Calculated properties

Within r²SCAN, orthorhombic LaYPtPd intermetallic (Amm2, #38) is found to have a density of states within about 0.2 eV of the Fermi level of 0.666 states/eV per atom, a mean Fermi velocity of 4.757 10⁵ m/s, a Drude plasma energy (mean over directions) of 4.441 eV and a resistivity times mean free path, ρλ (mean over directions) of 13.80 10⁻¹⁶ Ω m².
Within MACE-MPA-0 (machine-learned potential), orthorhombic Al2 B4 N3 P3 (C222, #21) (remark: doubtful: it relaxed to a cell whose proportions differ from the given one's by over 8%) is found to have a bulk modulus of 141 GPa.
Within r2SCAN+D3(BJ), CsLiS (P-6m2) is found to have a calculated smallest direct gap of 2.798 eV.
Na2CuAs (Cmcm) (-1% uniaxial strain along [001]) was studied in r²SCAN (remark: without LO-TO splitting), where its highest zone-center phonon equals 297 cm⁻¹.
Within PBEsol, monoclinic Ti3TaAl4 intermetallic (C2/m, #12) (remark: without LO-TO splitting) is found to have a highest zone-center phonon of 336 cm⁻¹.
hexagonal CuIn intermetallic (P63/mmc, #194) (-1.5% uniaxial strain along [1-100]) was studied in HSE06 (remark: doubtful: the k-mesh, or the interpolation on it, may be too coarse), where its energy relative to the unstrained cell equals 1.201 meV/atom and its uniaxial stress, positive in tension equals -1.122 GPa.
Within PBEsol, rhombohedral TaNb3Mo3Al intermetallic (R3, #146) is found to have a density of states within about 0.2 eV of the Fermi level of 0.622 states/eV per atom, a shear modulus (Hill average) of 92.49 GPa, a Young's modulus (Hill average) of 242.2 GPa, an elastic constant C11 of 329.4 GPa, an elastic constant C12 of 144.7 GPa and an elastic constant C13 of 161.2 GPa.
trigonal germanium diiodide (GeI2) (P3m1, #156) was studied in GW (G0W0@PBEsol), where its calculated band gap equals 2.69 eV. Measurements on GeI2 (P-3m1) find a band gap of 2.59 eV (optical measurement).
Within PBEsol, ZnCd5S4Te2 (P1) is found to have a transverse speed of sound in a polycrystal of 1.836 km/s and an elastic Debye temperature of 206.3 K.
Within DD-r2SCANH, vacancy-ordered double perovskite cesium tellurium chloride is found to have a calculated band gap of 4.52 eV. Measurements on it find an optical gap of 2.51 eV (powder, optical absorption edge).
Mn2CdSi (P4/mmm) was studied in PBEsol, where its formation energy equals -0.03 eV per atom.
tetragonal ScHfZnIn intermetallic (P4mm, #99) was studied in PET-OMat-S (machine-learned potential), where its volume equals 20.2 Å³ per atom.